Compound & Symmetry & Case & Functional & Remark & Result & observed \\
\hline
Ga2Sb2SeS2Te3 & - & atomically thin sheet & PBE & - & WF 5.03 eV & - \\
Cs4HgNi3F12 & Cmmm, No. 65 & - & r²SCAN & - & maximum spin magnetic moment on a single atom 1.770 Bohr magnetons & - \\
Ti2Fe4SnC & P4/mmm, No. 123 & - & PET-OMat-S (machine-learned potential) & - & lowest zone-centre optic mode frequency (negative when imaginary) -268.6 cm-1 & - \\
HgIn & R-3m, No. 166 & - & r²SCAN & doubtful: the k-mesh, or the interpolation on it, may be too coarse & lowest zone-centre optic mode frequency (negative when imaginary) 62.02 cm-1 & - \\
Y2Au2MgSn & P3m1, No. 156 & - & LDA & - & DOS within ~0.2 eV of E_F 0.832 states/eV per atom & - \\
ZrTi5N4O6 & Cm, No. 8 & biaxial ε_∥ = +0.5%, (001) plane & PBE & - & electron effective mass 1.29 m_e & - \\
Ba2ZrSnO6 & P4/mmm & P4/mmm order with 67% unlike pairs & HSE03 & - & calculated band-gap energy 4.37 eV & BaZr0.5Sn0.5O3 (alloy, Pm-3m): band gap 4.2 eV (UV-vis diffuse reflectance at room temperature) \\
VReTe4 & P-6m2, No. 187 & lattice parameters set to MoReTe4 values & rev-vdW-DF2 & - & net magnetic moment μ 0.16 μB per atom & - \\
Ir2CoAl3 & C2/m, No. 12 & uniaxial strain ∥ [010]: -2.4% & PBE & - & DOS within ~0.4 eV of E_F 0.303 states/eV per atom; near-E_F spin polarization 14.55 %; maximum spin magnetic moment on a single atom 0.283 Bohr magnetons & - \\
GeSnSi4N8 & P1, No. 1 & - & PBEsol & doubtful & direction-averaged hole mass m_h (harmonic mean) 1.287 m_e & - \\
GaAl3O6 & Cm, No. 8 & biaxial ε_∥ = +1%, (100) plane & PET-MAD-S 1.6 (machine-learned potential) & - & volume per atom 9.8 A^3/atom & - \\
InGaP2 & Pmn2_1, No. 31 & biaxial ε_∥ = -2.25%, (001) plane & r²SCAN & - & E_strain 8.906 meV/atom; half-trace of the in-plane stress tensor (compression negative) -2.853 GPa & - \\
WSSe & - & sheet, -0.8% biaxial strain in its plane & PBEsol & - & E_strain 2.151 meV/atom; average in-plane stress σ_2D (+ tensile, − compressive) -1.394 N/m & - \\
BaMnSO2 & P4/mmm, No. 123 & - & PET-OMat-S (machine-learned potential) & - & Hill shear modulus 30.99 GPa; isotropic Young's modulus in the Voigt–Reuss–Hill (VRH) scheme 80.73 GPa; highest Γ-point phonon frequency of the simulation cell 347.6 cm-1; Poisson's ratio ν_H in the Hill approximation 0.303; v_L (polycrystal) 4.666 km s⁻¹; aggregate shear-wave velocity V_S 2.482 km s⁻¹ & - \\
TaNbCo6 & P4/mmm, No. 123 & biaxial ε_∥ = +2.4%, (100) plane & LDA & - & calculated band-gap energy 0.00 eV & - \\
Zr4Si3Ge & P2/m, No. 10 & - & PBEsol & - & mean distance between the zirconium site and the 12 closest atoms 2.973 Å & - \\
Ga3AlO6 & Cm & -1% biaxial strain in the (010) plane & PBEsol & - & E_strain 2.672 meV/atom; half-trace of the in-plane stress tensor (compression negative) -3.887 GPa & - \\
RbLuAg8Sb4 & C2/m & - & PET-OMAD-S (machine-learned potential) & - & Hill shear modulus 18.99 GPa; isotropic Young's modulus in the Voigt–Reuss–Hill (VRH) scheme 51.38 GPa & - \\
TiNbO4 & Cmmm & - & PBE & - & enthalpy of formation -2.92 eV/atom & - \\
Li6Hf2O7 & C2/c, No. 15 & biaxial ε_∥ = +3%, (001) plane & PBE & - & unit cell dimension a 10.74 Å; b-axis length 6.159 Å; c lattice constant 10.05 Å; volumetric mass density 5.198 g/cm^3; nearest-neighbor distance averaged over all atoms 2.039 Å; shortest Li nearest-neighbour distance 1.978 Å & Li6Hf2O7 (C2/c): a = 10.416, b = 5.968, c = 10.159 Å (powder X-ray diffraction, on the paper's own axes) \\
perovskite KMgF3 & Pm-3m & - & PBEsol & - & static relative permittivity 6.8 & static permittivity 5.98 \\
GeSi7 & Cm, No. 8 & pressure: 1.5 GPa & PBEsol & - & lowest zone-centre optic mode frequency (negative when imaginary) 87.20 cm-1 & - \\
lambda-MnO2 & - & biaxial ε_∥ = -1.5%, (001) plane & PBEsol & - & maximum spin magnetic moment on a single atom 2.801 Bohr magnetons; E_strain 3.173 meV/atom; half-trace of the in-plane stress tensor (compression negative) -2.871 GPa & unstrained MnO2 (P42/mnm): ordered moment 2.34 μB (for Mn) \\
ZrNbN2 & P-6m2 & - & PET-OMat-S (machine-learned potential) & - & volume per atom 13.5 A^3/atom & - \\